Crystal; Symmetry; System; Method; Remark; Result; experiment
MgZrIrIn; F-43m; -; r²SCAN; -; "cell length a 6.597 angstrom; crystal density 9.777 g/cm³; avg. NN distance rNN 2.857 angstrom"; -
MgBeZn2O4; I-42m; -; GGA-PBEsol; -; "cell length a 4.399 angstrom; c-axis length 8.576 angstrom; crystal density 4.565 g/cm³; avg. NN distance rNN 1.784 angstrom"; -
Sr3SnTe4; Pmm2; +1% uniaxial strain along [001]; HSE06; -; "cell length a 4.643 angstrom; cell length b 13.29 angstrom; c-axis length 4.771 angstrom; crystal density 5.031 g/cm³; avg. NN distance rNN 3.241 angstrom; minimum distance from Sn to its nearest neighbors 3.063 angstrom"; -
cubic C12O12Ru4S4; I-43m; under 1.5 GPa pressure; r²SCAN+rVV10; -; "cell length a 9.759 angstrom; crystal density 3.104 g/cm³; avg. NN distance rNN 1.400 angstrom; minimum distance from C to its nearest neighbors 1.140 angstrom; distance from C to its farthest first-shell neighbor 1.140 angstrom; volume change -6.482 %"; -
Ti4MoWSe2Te10; Cm; -3% uniaxial strain along [010]; r²SCAN+rVV10; -; "cell length a 14.03 angstrom; cell length b 10.58 angstrom; c-axis length 6.345 angstrom; crystal density 6.823 g/cm³; avg. NN distance rNN 2.646 angstrom; minimum distance from Te to its nearest neighbors 2.721 angstrom"; -
C4H5N2O3P; P21/c; -; r²SCAN+D3(BJ); -; "cell length a 7.675 angstrom; cell length b 11.26 angstrom; c-axis length 7.185 angstrom; crystal density 1.713 g/cm³; avg. NN distance rNN 1.176 angstrom; angle β between the conventional lattice vectors a and c 90.44 °"; -
trigonal WAl2O6; P-31m; -; HSE06; -; "cell length a 4.749 angstrom; c-axis length 4.271 angstrom; crystal density 6.645 g/cm³; avg. NN distance rNN 1.896 angstrom"; -
rhombohedral HgCd7S7Se; R3m; uniaxial strain ε = +2% along [0001]; r²SCAN; -; "cell length a 4.160 angstrom; c-axis length 83.74 angstrom; crystal density 5.125 g/cm³; avg. NN distance rNN 2.565 angstrom; minimum distance from Se to its nearest neighbors 2.651 angstrom; distance from Se to its farthest first-shell neighbor 2.670 angstrom"; -
YLu2Au3; P4/mmm; -; r²SCAN; -; "cell length a 3.540 angstrom; c-axis length 10.56 angstrom; crystal density 12.92 g/cm³; avg. NN distance rNN 3.042 angstrom"; -
tetragonal ZnTiLa2Sb2O2; P-4m2; -; r²SCAN; -; "cell length a 4.192 angstrom; c-axis length 9.818 angstrom; crystal density 6.417 g/cm³; avg. NN distance rNN 2.568 angstrom"; -
orthorhombic Sn3GeO8; Immm; biaxial ε∥ = -1.6%, (001) plane; HSE06; -; "cell length a 6.124 angstrom; cell length b 6.501 angstrom; c-axis length 6.660 angstrom; crystal density 6.973 g/cm³; avg. NN distance rNN 1.936 angstrom; minimum distance from O to its nearest neighbors 1.898 angstrom"; -
orthorhombic Fe5Cr3; Cmmm; biaxial ε∥ = +1%, (001) plane; GGA-PBEsol; doubtful; "cell length a 7.016 angstrom; cell length b 7.026 angstrom; c-axis length 3.428 angstrom; crystal density 8.554 g/cm³; avg. NN distance rNN 2.443 angstrom; minimum distance from Cr to its nearest neighbors 2.428 angstrom"; -
tetragonal AuAg3La4; P4/mmm; -; r²SCAN; -; "cell length a 3.811 angstrom; c-axis length 15.15 angstrom; crystal density 8.118 g/cm³; avg. NN distance rNN 3.274 angstrom; minimum distance from Au to its nearest neighbors 3.254 angstrom; distance from Au to its farthest first-shell neighbor 3.254 angstrom"; -
tetragonal PbAg2SiO4; I-4; under 8 GPa pressure; HSE06; -; "cell length a 6.041 angstrom; c-axis length 5.922 angstrom; crystal density 7.914 g/cm³; avg. NN distance rNN 1.908 angstrom; minimum distance from Pb to its nearest neighbors 2.402 angstrom; distance from Pb to its farthest first-shell neighbor 2.402 angstrom"; -
Al2NP; R3m; at 4 GPa; r²SCAN; -; "cell length a 3.418 angstrom; c-axis length 17.22 angstrom; crystal density 2.828 g/cm³; avg. NN distance rNN 2.008 angstrom; minimum distance from P to its nearest neighbors 2.226 angstrom; distance from P to its farthest first-shell neighbor 2.313 angstrom"; -
Fe4Ir; I4/m; -; GGA-PBEsol; -; "cell length a 6.446 angstrom; c-axis length 2.835 angstrom; crystal density 11.72 g/cm³; avg. NN distance rNN 2.459 angstrom; minimum distance from Ir to its nearest neighbors 2.537 angstrom; distance from Ir to its farthest first-shell neighbor 2.835 angstrom"; -
Ti6O; P-31c; -; r²SCAN; -; "cell length a 5.109 angstrom; c-axis length 9.462 angstrom; crystal density 4.707 g/cm³; avg. NN distance rNN 2.091 angstrom; minimum distance from O to its nearest neighbors 2.091 angstrom; distance from O to its farthest first-shell neighbor 2.091 angstrom"; a = 5.14, c = 9.48 Å (diffraction)
hexagonal ZnMgSe2; P-6m2; uniaxial strain ε = +3% along [0001]; GGA-PBEsol; -; "cell length a 4.326 angstrom; c-axis length 5.817 angstrom; crystal density 4.362 g/cm³; avg. NN distance rNN 2.498 angstrom; minimum distance from Mg to its nearest neighbors 2.498 angstrom; distance from Mg to its farthest first-shell neighbor 2.908 angstrom"; -
orthorhombic V2ZrC; Cmcm; biaxial ε∥ = -2.4%, (010) plane; r²SCAN; -; "cell length a 3.099 angstrom; cell length b 9.429 angstrom; c-axis length 6.837 angstrom; crystal density 6.819 g/cm³; avg. NN distance rNN 2.252 angstrom; minimum distance from C to its nearest neighbors 2.150 angstrom"; -
monoclinic RuMoTa4C2N4; Cm; -; r²SCAN; -; "cell length a 10.23 angstrom; cell length b 5.813 angstrom; c-axis length 5.380 angstrom; crystal density 12.00 g/cm³; avg. NN distance rNN 2.045 angstrom; angle β between the conventional lattice vectors a and c 120.0 °"; -
tetragonal V5S4; I4/m; uniaxial strain ε = -0.5% along [001]; r²SCAN; -; "cell length a 8.945 angstrom; c-axis length 3.152 angstrom; crystal density 5.043 g/cm³; avg. NN distance rNN 2.340 angstrom; minimum distance from V to its nearest neighbors 2.320 angstrom; distance from V to its farthest first-shell neighbor 2.615 angstrom"; unstrained V5S4 (I4/m): a = 8.988, c = 3.224 Å (diffraction)
tetragonal CaSbSe2F; P4/nmm; -; rev-vdW-DF2; -; "cell length a 3.998 angstrom; c-axis length 14.16 angstrom; crystal density 4.969 g/cm³; avg. NN distance rNN 2.554 angstrom"; -
KRhF6; R-3; -; r²SCAN; -; "cell length a 7.373 angstrom; c-axis length 7.200 angstrom; crystal density 3.763 g/cm³; avg. NN distance rNN 1.991 angstrom; minimum distance from K to its nearest neighbors 2.816 angstrom; distance from K to its farthest first-shell neighbor 2.932 angstrom"; a = 7.406, c = 7.271 Å (single crystal, 158 K, single-crystal XRD)
orthorhombic NiZr3O; Cmcm; uniaxial strain ε = -0.5% along [100]; r²SCAN; -; "cell length a 3.318 angstrom; cell length b 10.97 angstrom; c-axis length 8.798 angstrom; crystal density 7.227 g/cm³; avg. NN distance rNN 2.364 angstrom; minimum distance from Ni to its nearest neighbors 2.646 angstrom"; -
orthorhombic Ti2BN; Cmcm; uniaxial strain ε = +3% along [010]; r²SCAN; -; "cell length a 3.111 angstrom; cell length b 17.64 angstrom; c-axis length 2.998 angstrom; crystal density 4.867 g/cm³; avg. NN distance rNN 1.981 angstrom; minimum distance from Ti to its nearest neighbors 2.052 angstrom"; -
orthorhombic GaInSSe; Pmn21; -; r²SCAN; -; "cell length a 3.865 angstrom; cell length b 4.898 angstrom; c-axis length 10.32 angstrom; crystal density 5.024 g/cm³; avg. NN distance rNN 2.442 angstrom; minimum distance from S to its nearest neighbors 2.387 angstrom"; -
diantimony triselenide; -; 2D sheet; r²SCAN; -; "cell length a 3.995 angstrom; cell length b 10.88 angstrom; avg. NN distance rNN 2.655 angstrom; thickness between the outermost atoms 5.589 angstrom"; -
trigonal Pt2Sn2TiSe10; P3m1; uniaxial strain ε = -1.2% along [1-100]; r²SCAN+rVV10; -; "cell length a 3.712 angstrom; c-axis length 29.25 angstrom; crystal density 6.920 g/cm³; avg. NN distance rNN 2.591 angstrom; minimum distance from Sn to its nearest neighbors 2.678 angstrom; distance from Sn to its farthest first-shell neighbor 2.695 angstrom"; -
Ni7Sn; Fm-3m; -; GGA-PBEsol; -; "cell length a 7.157 angstrom; crystal density 9.595 g/cm³; avg. NN distance rNN 2.530 angstrom; minimum distance from Sn to its nearest neighbors 2.530 angstrom; distance from Sn to its farthest first-shell neighbor 2.530 angstrom"; -
triclinic C26H26S2; P-1; under 3 GPa pressure; r²SCAN+D3(BJ); -; "cell length a 4.200 angstrom; cell length b 8.938 angstrom; c-axis length 11.55 angstrom; crystal density 1.595 g/cm³; avg. NN distance rNN 1.166 angstrom; minimum distance from C to its nearest neighbors 1.078 angstrom"; C26H26S2 (P-1): a = 4.584, b = 9.223, c = 12.488 Å (single crystal, 120 K, single-crystal X-ray diffraction, on the paper's own axes)
GaSeS; P1; -; GGA-PBEsol; -; "cell length a 3.750 angstrom; cell length b 5.753 angstrom; c-axis length 6.844 angstrom; crystal density 4.386 g/cm³; avg. NN distance rNN 2.305 angstrom"; -
trigonal VHf2SSe5; P3m1; -; r²SCAN+D3(BJ); -; "cell length a 3.642 angstrom; c-axis length 18.07 angstrom; crystal density 6.680 g/cm³; avg. NN distance rNN 2.583 angstrom"; -